DFT results

melilite-type CdSr₂Ge₂OS₆ by HSE06 -> stiffness matrix element C44 13.75 GPa, Poisson's ratio (Hill) 0.312, longitudinal acoustic velocity (polycrystalline average) 4.295 km/s, aggregate shear-wave velocity VS 2.244 km/s, θD from the mean sound velocity 257.6 K
Fe4Co5 in I4/mmm by EAM (force field) -> stiffness matrix element C44 130.2 GPa, Poisson's ratio (Hill) 0.344, longitudinal acoustic velocity (polycrystalline average) 5.736 km/s, aggregate shear-wave velocity VS 2.799 km/s, θD from the mean sound velocity 417.0 K
ordered InP₀.₇₅Sb₀.₂₅ in R3m by PET-OMat-S (machine-learned potential) -> stiffness matrix element C44 12.22 GPa, Poisson's ratio (Hill) 0.326, calculated Vickers hardness (empirical relation) 2.952 GPa, longitudinal acoustic velocity (polycrystalline average) 3.944 km/s, aggregate shear-wave velocity VS 2.005 km/s, θD from the mean sound velocity 218.3 K
TiAg₄Te₄ in I-42m by PET-OMat-S (machine-learned potential) -> stiffness matrix element C44 12.74 GPa, frequency of the highest optical mode at Γ in the computed cell 234.0 cm-1, Poisson's ratio (Hill) 0.337, longitudinal acoustic velocity (polycrystalline average) 2.889 km/s, aggregate shear-wave velocity VS 1.433 km/s, θD from the mean sound velocity 154.0 K
corundum-type Ti₂O₃ in R-3c by MACE-MPA-0 (machine-learned potential) -> stiffness matrix element C44 61.14 GPa, Poisson's ratio (Hill) 0.392, longitudinal acoustic velocity (polycrystalline average) 7.779 km/s, aggregate shear-wave velocity VS 3.284 km/s, θD from the mean sound velocity 503.9 K; vs lab value: Poisson's ratio = 0.302 (α-Al2O3 type, 296 K, Hill average of single-crystal constants, ultrasonic pulse), longitudinal speed of sound = 8.523 km/s (α-Al2O3 type, 300 K, Hill average of single-crystal constants, ultrasonic pulse), transverse speed of sound = 4.543 km/s (α-Al2O3 type, 296 K, Hill average of single-crystal constants, ultrasonic pulse), Debye temperature = 674 K (calorimetric, specific heat)
CuAgCaSi₂ in I-4m2 by PET-OMat-S (machine-learned potential) -> stiffness matrix element C44 52.32 GPa, Poisson's ratio (Hill) 0.277, longitudinal acoustic velocity (polycrystalline average) 5.317 km/s, aggregate shear-wave velocity VS 2.953 km/s, θD from the mean sound velocity 374.5 K
FeMn₂B₂ in P4/mbm by r²SCAN (remark: doubtful) -> stiffness matrix element C44 208.0 GPa, Poisson's ratio (Hill) 0.204, longitudinal acoustic velocity (polycrystalline average) 7.989 km/s, aggregate shear-wave velocity VS 4.872 km/s, θD from the mean sound velocity 772.3 K
GaFe₄Ti₃ in P4/mmm by MACE-MPA-0 (machine-learned potential) -> stiffness matrix element C44 99.27 GPa, Poisson's ratio (Hill) 0.250, longitudinal acoustic velocity (polycrystalline average) 6.534 km/s, aggregate shear-wave velocity VS 3.771 km/s, θD from the mean sound velocity 534.1 K
ordered InAs₀.₂Sb₀.₈ in I-4 by GGA-PBEsol -> stiffness matrix element C44 27.80 GPa, Poisson's ratio (Hill) 0.297, calculated Vickers hardness (empirical relation) 3.194 GPa, longitudinal acoustic velocity (polycrystalline average) 3.593 km/s, aggregate shear-wave velocity VS 1.931 km/s, θD from the mean sound velocity 199.6 K
Cu₃Co₃W₂ in R32 by SevenNet-0 (machine-learned potential) -> stiffness matrix element C44 59.25 GPa, frequency of the highest optical mode at Γ in the computed cell 280.7 cm-1, Poisson's ratio (Hill) 0.410, longitudinal acoustic velocity (polycrystalline average) 4.449 km/s, aggregate shear-wave velocity VS 1.738 km/s, θD from the mean sound velocity 252.5 K
Bi₂In₂Ca in P6₃/mmc by PET-OMAD-S (machine-learned potential) -> stiffness matrix element C44 11.40 GPa, Poisson's ratio (Hill) 0.314, longitudinal acoustic velocity (polycrystalline average) 2.826 km/s, aggregate shear-wave velocity VS 1.470 km/s, θD from the mean sound velocity 151.8 K
Cu4MnTe4 in I-42m by PET-OMat-S (machine-learned potential) -> stiffness matrix element C44 19.42 GPa, Poisson's ratio (Hill) 0.358, longitudinal acoustic velocity (polycrystalline average) 3.378 km/s, aggregate shear-wave velocity VS 1.586 km/s, θD from the mean sound velocity 185.1 K
AgPd₄Ca₂Sb₃ in P-4m2 by MACE-MPA-0 (machine-learned potential) -> stiffness matrix element C44 15.88 GPa, Poisson's ratio (Hill) 0.411
Pt2PdCu3 in P4/mmm by EAM (force field) -> stiffness matrix element C44 78.95 GPa, Poisson's ratio (Hill) 0.367, longitudinal acoustic velocity (polycrystalline average) 4.032 km/s, aggregate shear-wave velocity VS 1.849 km/s, θD from the mean sound velocity 264.2 K
Mo₂WCr₃C₆ in P3m1 by PET-OMat-S (machine-learned potential) -> stiffness matrix element C44 256.8 GPa, Poisson's ratio (Hill) 0.212
Ti₆N₂O in P-31m by SevenNet-l3i5 (machine-learned potential) -> stiffness matrix element C44 63.38 GPa, Poisson's ratio (Hill) 0.303, longitudinal acoustic velocity (polycrystalline average) 7.521 km/s, aggregate shear-wave velocity VS 3.995 km/s, θD from the mean sound velocity 571.1 K
AlIr₂HfSr in I-4m2 by SevenNet-0 (machine-learned potential) -> stiffness matrix element C44 29.44 GPa, Poisson's ratio (Hill) 0.383, longitudinal acoustic velocity (polycrystalline average) 3.776 km/s, aggregate shear-wave velocity VS 1.642 km/s, θD from the mean sound velocity 199.9 K
Mg3MnO4 in I4/mmm by rigid-ion Morse (force field) (remark: not the ground state) -> stiffness matrix element C44 96.75 GPa, Poisson's ratio (Hill) 0.250, longitudinal acoustic velocity (polycrystalline average) 8.377 km/s, aggregate shear-wave velocity VS 4.836 km/s, θD from the mean sound velocity 745.0 K
Ga₂PdIrLa in P4/nmm by PET-OMAD-S (machine-learned potential) (remark: doubtful: it relaxed to a cell whose proportions differ from the given one's by over 8%) -> stiffness matrix element C44 27.97 GPa, Poisson's ratio (Hill) 0.462, longitudinal acoustic velocity (polycrystalline average) 3.540 km/s, aggregate shear-wave velocity VS 0.941 km/s, θD from the mean sound velocity 120.2 K
BeCd2HgTe4 in I-42m by MACE-MPA-0 (machine-learned potential) -> stiffness matrix element C44 21.79 GPa, frequency of the highest optical mode at Γ in the computed cell 424.8 cm-1, excess enthalpy over a mechanical mixture of I-42m BeCd₃Te₄ and I-42m BeHg₃Te₄ -0.193 meV per atom, Poisson's ratio (Hill) 0.329, longitudinal acoustic velocity (polycrystalline average) 3.138 km/s, aggregate shear-wave velocity VS 1.585 km/s
Ca4ZrPd5 in P4/mmm by PET-MAD-S 1.6 (machine-learned potential) -> stiffness matrix element C44 26.70 GPa, Poisson's ratio (Hill) 0.330, longitudinal acoustic velocity (polycrystalline average) 4.097 km/s, aggregate shear-wave velocity VS 2.063 km/s, θD from the mean sound velocity 249.6 K
CuSc₆Se₂ in P-62m by MACE-MPA-0 (machine-learned potential) -> stiffness matrix element C44 53.85 GPa, frequency of the highest optical mode at Γ in the computed cell 209.8 cm-1, Poisson's ratio (Hill) 0.282, longitudinal acoustic velocity (polycrystalline average) 5.225 km/s, aggregate shear-wave velocity VS 2.878 km/s, θD from the mean sound velocity 353.0 K
Zn₂HgMgTe₄ in P3m1 by PET-OMat-S+D3(BJ) (machine-learned potential) -> stiffness matrix element C44 13.15 GPa, Poisson's ratio (Hill) 0.335, longitudinal acoustic velocity (polycrystalline average) 3.311 km/s, aggregate shear-wave velocity VS 1.651 km/s, θD from the mean sound velocity 175.3 K
VLiSe₂ in R3m by PET-OMAD-S+D3(BJ) (machine-learned potential) -> stiffness matrix element C44 49.11 GPa, Poisson's ratio (Hill) 0.237, longitudinal acoustic velocity (polycrystalline average) 5.031 km/s, aggregate shear-wave velocity VS 2.953 km/s, θD from the mean sound velocity 390.9 K